Calculated properties

HSE06 hybrid DFT gives Ga8P3As3Sb2 (space group Amm2) a calculated widest gap near the Fermi level of 1.100 eV and a calculated gap between filled and empty levels of 1.100 eV. HSE06 hybrid DFT gives BeZn2Se2Te (space group P3m1) a calculated widest gap near the Fermi level of 2.370 eV and a calculated gap between filled and empty levels of 2.370 eV. r2SCAN+rVV10 predicts that zinc on the aluminum site (site 2 of 5) in Al5In2As7 (space group Cm) (1 in every 15 substituted) has a calculated widest gap near the Fermi level of 1.582 eV and a calculated gap between filled and empty levels of 0.000 eV. optB88-vdW predicts that lutetium on the barium site (7-fold site) in orthorhombic Ba2SiO4 (space group Pnma) (1 in every 8 substituted) has a calculated widest gap near the Fermi level of 4.392 eV and a calculated gap between filled and empty levels of 0.000 eV. DFT-LDA gives a sheet of Bi3InSb2Te9 a calculated widest gap near the Fermi level of 0.578 eV and a calculated gap between filled and empty levels of 0.578 eV. DFT (PBEsol) predicts that Mg substituting for Sc in Cs2ScCl5 (space group P4/mmm) (1 in 4) (remark: doubtful: the moment doesn't fit the electron count, so bands are partly filled on this k-mesh) has a calculated widest gap near the Fermi level of 3.558 eV and a calculated gap between filled and empty levels of 0.000 eV. HSE06 hybrid DFT predicts that a free-standing 2D crystal of ordered SnS1.5Te0.5 has a calculated widest gap near the Fermi level of 0.534 eV and a calculated gap between filled and empty levels of 0.534 eV. RS-DDH gives sodium on the lithium site in NbSr3LiO6 (space group R-3c) (1 in every 4 substituted) a calculated widest gap near the Fermi level of 5.547 eV and a calculated gap between filled and empty levels of 5.547 eV. HSE06 hybrid DFT predicts that the neutral bromine vacancy (site 2 of 2) in Cs2AsBr5 (space group I4mm) (32-atom simulation cell) has a calculated widest gap near the Fermi level of 2.278 eV, a calculated gap between filled and empty levels of 2.278 eV, a net spin moment of the cell of 1 μB and a largest spin moment on one atom of 0.555 μB. DFT (PBEsol) predicts that MnLiNaS2 (space group P1) (remark: doubtful: it relaxed to a cell whose proportions differ from the given one's by over 8%) has a calculated widest gap near the Fermi level of 1.275 eV and a calculated gap between filled and empty levels of 1.275 eV. HSE12 gives AlMnGe (space group Pnma) a calculated widest gap near the Fermi level of 2.147 eV and a calculated gap between filled and empty levels of 2.147 eV. As measured, AlMnGe (P4/nmm) has a band gap of 0 eV (metallic, no gap). revPBE0 gives hexagonal perovskite Ta4Ba5O15 a calculated widest gap near the Fermi level of 5.362 eV and a calculated gap between filled and empty levels of 5.362 eV. Experiment gives it a band gap of 3.98 eV (powder, UV-vis diffuse reflectance).